{"compound": "Sr₂GeMnO₆", "space_group": "P3̄m1", "system": "constrained to the Sr₂PbMnO₆ lattice", "method": "PBEsol", "net magnetic moment μ [μB/atom]": 0.30}
{"compound": "CdZn2O3", "space_group": "P63mc", "method": "PBEsol", "remark": "without LO-TO splitting", "maximum zone-center phonon frequency (no LO-TO splitting) [1/cm]": 559}
{"compound": "HfZrTi₂Si₈", "space_group": "Cm", "system": "at p = 2 GPa", "method": "LDA", "D(E) averaged from about 0.4 eV below to about 0.4 eV above EF [states/eV per atom]": 0.275}
{"compound": "Y₂Lu₅GaN₈", "space_group": "P4/mmm", "method": "PBEsol", "V/N [Å^3/atom]": 13.0}
{"compound": "TiO2(B)", "space_group": "C2/m", "system": "-3% uniaxial strain along [010], other dimensions held", "method": "TPSS", "calculated direct gap Eg,dir [eV]": 3.208, "lab value": "unstrained TiO2 (anatase, I41/amd): smallest direct gap = 3.98 eV (experiment quoted from earlier work)"}
{"compound": "Hf3As4", "space_group": "I-43d", "method": "PET-OMat-S (machine-learned potential)", "min. optical phonon freq. at Γ (imag. as negative) [1/cm]": 53.39}
{"compound": "MnFe2Ni9", "space_group": "P-3m1", "system": "+4.5% biaxial strain in the (0001) plane, other dimensions held", "method": "PBE", "net magnetic moment μ [μB/atom]": 1.26}
{"compound": "AlBNP", "space_group": "P-6m2", "system": "-0.8% biaxial strain in the (0001) plane", "method": "revPBE+D3", "calculated direct gap Eg,dir [eV]": 0.840}
{"compound": "SnSiGe₂", "space_group": "P4̄m2", "system": "+2.4% uniaxial strain parallel to [001]", "method": "r2SCAN", "remark": "without LO-TO splitting", "maximum zone-center phonon frequency (no LO-TO splitting) [1/cm]": 381}
{"compound": "Li₂BiSbO₆", "space_group": "P4/m", "system": "at p = 9 GPa", "method": "PBE", "V/N [Å^3/atom]": 11.7}
{"compound": "Mn₃Co₆Ga₂Ge", "space_group": "P3̄m1", "system": "-3% uniaxial strain parallel to [112̄0]", "method": "PBE", "mean transverse strain ε_trans [%]": 0.966}
{"compound": "InGa₃O₆", "space_group": "R3", "system": "-1.5% uniaxial strain parallel to [0001]", "method": "PBEsol", "V/N [Å^3/atom]": 10.3}
{"compound": "TiMo₂NbS₈", "space_group": "P3m1", "method": "r²SCAN+rVV10", "D(E) averaged from about 0.4 eV below to about 0.4 eV above EF [states/eV per atom]": 0.278}
{"compound": "PbSrZr₂O₆", "space_group": "P4mm", "method": "SevenNet-0 (machine-learned potential)", "V/N [Å^3/atom]": 15.0}
{"compound": "ZrTiSe₄", "space_group": "P4̄m2", "method": "PET-OMat-S (machine-learned potential)", "V/N [Å^3/atom]": 23.2, "lab value": "ZrTiSe4 (P2/m): volume = 23.13 Å³/atom (diffraction)"}
{"compound": "Mg₂CdZnO₄", "space_group": "P3m1", "system": "-2% biaxial strain parallel to (112̄0)", "method": "PBEsol", "strain-induced change in total energy [meV atom⁻¹]": 4.787, "average in-plane stress (σxx + σyy)/2 (tensile > 0) [GPa]": -2.831}